[PET-OMAD-S (machine-learned potential)] rock salt scandium antimonide (Fm-3m), under an applied pressure of 3 GPa: longitudinal sound speed in the polycrystalline material = 4.780 km s⁻¹, transverse acoustic velocity v_T in polycrystalline form = 2.564 km s⁻¹, elastic-constant Debye temperature T_D = 297.7 K
[PET-OMat-S (machine-learned potential)] zinc blende cadmium telluride: cell volume per atom = 36.4 A^3/atom [experiment: volume = 34.01 Å³/atom (diffraction)]
[DFT (r2SCAN)] MgC2 (I4/mmm): cell volume per atom = 12.2 A^3/atom
[HSE06@PBE] O3-NaRhO2 (R-3m), (0001)-plane biaxial strain: -4.5%: calculated bandgap = 3.31 eV [experiment: unstrained NaRhO2 (R-3m): band gap = 1.8 eV (298 K, UV-vis diffuse reflectance)]
[DFT (PBEsol)] InAl2N3 (P3m1): elastic modulus C33 = 380.5 GPa, elastic modulus C44 = 68.88 GPa, ν (Hill average) = 0.289, Vickers hardness (empirical model) = 12.87 GPa, longitudinal sound speed in the polycrystalline material = 7.701 km s⁻¹, transverse acoustic velocity v_T in polycrystalline form = 4.198 km s⁻¹
[DFT (PBEsol)] CuAu-ordered Ga0.5Al0.5As: cell volume per atom = 22.8 A^3/atom
[DFT (PBEsol)] PdAsS (P2_13): ΔE_f = -0.42 eV/atom
[DFT (PBEsol)] WIrGe2 (Fm-3m): cell volume per atom = 14.4 A^3/atom
[DFT (PBE)] Al3PSb2 (Imm2): cell volume per atom = 27.0 A^3/atom
[DFT (PBEsol)] Ba2HfO4 (I4/mmm): cell volume per atom = 16.3 A^3/atom
[r2SCAN+SOC] Hf2ZrTiN4 (I4/mmm) (remark: doubtful: it includes the strain energy of another functional's geometry): ΔE_f = -1.88 eV/atom
[MEAM (force field)] iron (Fe) (Fm-3m): cell volume per atom = 11.8 A^3/atom [experiment: volume = 11.58 Å³/atom (diffraction)]
[DFT (PBEsol)] RbYS2 (R-3m): cell volume per atom = 26.4 A^3/atom [experiment: volume = 26.95 Å³/atom (302 K, diffraction)]
[DFT (PBEsol)] ScInN2 (P-4m2), -0.5% biaxial strain in the (001) plane: longitudinal sound speed in the polycrystalline material = 6.167 km s⁻¹, transverse acoustic velocity v_T in polycrystalline form = 2.869 km s⁻¹, elastic-constant Debye temperature T_D = 392.5 K
[GFN1-xTB (tight binding)] ordered Ge0.25Si0.75 (P3m1), (0001)-plane biaxial strain: -0.8%: cell volume per atom = 22.3 A^3/atom
[GLLB-SC] HfSiC2 (P3m1), under an applied pressure of 2 GPa: calculated direct band gap = 2.488 eV
[PET-OMAD-S+D3(BJ) (machine-learned potential)] zinc-blende ZnS (F-43m): cell volume per atom = 18.7 A^3/atom [experiment: volume = 19.09 Å³/atom (diffraction)]
[PET-OMAD-S (machine-learned potential)] ordered Ta0.5Nb0.5 (Pm-3m): cell volume per atom = 17.6 A^3/atom
[B3LYP] cubic BaF2 (Fm-3m), -2% biaxial strain in the (111) plane: calculated direct band gap = 9.308 eV [experiment: unstrained BaF2 (fluorite, Fm-3m): smallest direct gap = 11.0 eV (single crystal, Γ15-Γ1 interband transition, above exciton peak, reflection spectra)]
[DFT (PBEsol)] In2AlP3 (I-4m2) (remark: without LO-TO splitting): highest-frequency Γ mode without LO–TO splitting = 406 cm⁻¹
[DFT (PBE)] zinc telluride (ZnTe) (F-43m), under an applied pressure of 1 GPa: calculated bandgap = 1.48 eV [experiment: ZnTe (F-43m) at ambient pressure: band gap = 2.26 eV (bulk)]
[DFT (r2SCAN)] PbMg2N2 (P-3m1): cell volume per atom = 14.5 A^3/atom
[DFT (PBEsol)] cubic K3Sb (Fm-3m): G_H = 7.92 GPa, isotropic Young's modulus in the Voigt–Reuss–Hill (VRH) scheme = 20.28 GPa, elastic modulus C11 = 18.70 GPa, elastic modulus C12 = 13.72 GPa, elastic modulus C44 = 16.29 GPa
[HSE06@PBE] cubic boron arsenide (F-43m), +1.2% strain applied along the [111] axis: calculated direct band gap = 3.885 eV [experiment: unstrained BAs (F-43m): smallest direct gap = 4.12 eV (298 K, ellipsometry)]